Calculated properties

Within SevenNet-0 (machine-learned potential), Eu3GaO (Pm-3m, cubic) (remark: without LO-TO splitting) is found to have a highest phonon wavenumber at q = 0 (without LO–TO splitting) of 140 1/cm. Within DFT (PBE), Ni5Pd3 (I4/mmm, tetragonal) (-1% biaxial strain in the (001) plane) is found to have a magnetic moment of 0.59 Bohr magnetons per atom. Within DFT (PBE), wurtzite InN (P6_3mc, hexagonal) (+1.5% uniaxial strain along [0001]) is found to have a unit-cell edge length a of 3.569 Å, a lattice constant c of 5.878 Å, a density ρ of 6.597 g/cm^3, an avg. NN distance r_NN of 2.188 Å, a shortest In–neighbor distance in the first coordination shell of 2.188 Å and a maximum distance from In to its first-shell neighbors of 2.205 Å. In experiments on InN (hexagonal, P63mc), a = 3.548 Å (unstrained). In experiments on unstrained InN (P63mc), the density is 6.81 g/cm³ (298 K). Mo4SSe4Te3 (P3m1, trigonal) (+3% biaxial strain in the (0001) plane, other dimensions held) was studied in PBE+D3(BJ), where its avg. NN distance r_NN equals 2.581 Å, its shortest S–neighbor distance in the first coordination shell equals 2.453 Å and its maximum distance from S to its first-shell neighbors equals 2.453 Å. AlN (F-43m, cubic) (-2% biaxial strain in the (111) plane) was studied in r2SCAN meta-GGA, where its energy relative to the unstrained structure equals 14.25 meV atom⁻¹ and its ⟨σ_∥⟩ (tension positive) equals -11.32 GPa. Within r2SCAN meta-GGA, CsRbPb2I6 (P4/mmm, tetragonal) is found to have a computed smallest valence-to-conduction band gap at the same k-point of 1.533 eV. Within r2SCAN+rVV10, LaLuO3 (P3m1, trigonal) (remark: doubtful) is found to have a direction-averaged hole mass m_h (harmonic mean) of 1.166 mₑ. Within r2SCAN+D3(BJ), TeI2 (P4_2/mnm, tetragonal) is found to have a computed band gap of 0.90 eV. ordered Ta0.5Nb0.5P (P-6m2, hexagonal) was studied in PET-OMat-S (machine-learned potential), where its bulk modulus B_0 equals 162 GPa. Within DFT (PBEsol), Ba2NbSnO6 (P4/mmm, tetragonal) (-0.75% biaxial strain in the (001) plane) (remark: doubtful) is found to have a shortest O–neighbor distance in the first coordination shell of 1.982 Å and a maximum distance from O to its first-shell neighbors of 2.187 Å. Within DFT (PBEsol), BaZr3O6 (R32, rhombohedral) is found to have a V/N of 13.6 Å3/atom. ScNbMo2Fe2 (Imm2) was studied in DFT (PBEsol), where its E_f equals -0.06 eV per atom. beta-brass (CuZn) (Pm-3m, cubic) was studied in DFT (PBE), where its elastic modulus C44 equals 83.17 GPa and its ν (Hill average) equals 0.368. In experiments on it, the C44 is 82.4 GPa (single crystal) and the Poisson's ratio is 0.356 (298 K, adiabatic, Hill average of single-crystal elastic constants, ultrasonic). Within DFT (PBEsol), Ba2ZrTiO6 (P4/mmm, tetragonal) (-0.5% uniaxial strain along [001]) (remark: doubtful) is found to have a conduction-band effective mass of 0.66 mₑ. CdPbS2 (P-4m2, tetragonal) (on the lattice of CdHgS2) was studied in BLYP (remark: without LO-TO splitting), where its highest phonon wavenumber at q = 0 (without LO–TO splitting) equals 286 1/cm. Within r2SCAN meta-GGA, Fe2CoPt3Ni2 (Cmmm, orthorhombic) is found to have a magnetic moment of 1.39 Bohr magnetons per atom. ordered GaTe0.5Se0.5 (P-6m2, hexagonal) was studied in DFT-LDA (remark: doubtful: the gap is so narrow that the bands may be crossed or inverted), where its computed smallest valence-to-conduction band gap at the same k-point equals 0.121 eV. Measurements on GaTe0.5Se0.5 (alloy, monoclinic, C2/m) find a band gap of 1.8 eV (nanostructure, photoluminescence). α-CsPbI3 was studied in HSEsol, where its computed smallest valence-to-conduction band gap at the same k-point equals 1.925 eV. Within r2SCAN meta-GGA, ordered Hf1.5Ti1.5C2 (P3m1, trigonal) is found to have a V/N of 13.9 Å3/atom. Fe3Al (Pm-3m) (at 12 GPa) was studied in DFT (PBEsol) (remark: doubtful), where its average DOS within approximately ±0.2 eV of the Fermi level equals 0.642 states/eV per atom and its spin polarisation in the vicinity of the Fermi level equals -6.37 %. NiFe (C2/m) (+3% uniaxial strain along [010], other dimensions held) was studied in DFT (PBE), where its average DOS within approximately ±0.2 eV of the Fermi level equals 0.968 states/eV per atom, its mean carrier speed at the Fermi energy equals 2.667 10⁵ m/s, its spin polarisation in the vicinity of the Fermi level equals -65.37 %, its largest on-site spin moment equals 2.678 Bohr magnetons, its energy relative to the unstrained structure equals 9.374 meV atom⁻¹ and its uniaxial stress (tension positive) equals 8.290 GPa. In experiments on unstrained NiFe (alloy, Fm-3m), the ordered moment is 2.6 μB (for Fe, neutron diffuse scattering). tetragonal BaTiO3 (P4mm) (-4.5% uniaxial strain along [001]) was studied in GLLB-SC, where its computed band gap equals 3.75 eV. In experiments on unstrained BaTiO3 (tetragonal, P4mm), the band gap is 3.2 eV (approximate). TiSiO4 (I4_1md, tetragonal) was studied in DFT (PBE) (remark: doubtful), where its lowest q = 0 optical phonon frequency ν_opt (minus sign if imaginary) equals -100.8 1/cm. Within revPBE, Au4NBr (P-43m, cubic) is found to have a ν (Hill average) of 0.468, an isotropic aggregate V_P of 2.213 km s⁻¹, a v_t (polycrystal) of 0.542 km s⁻¹ and a Debye temperature from elastic constants of 63.23 K.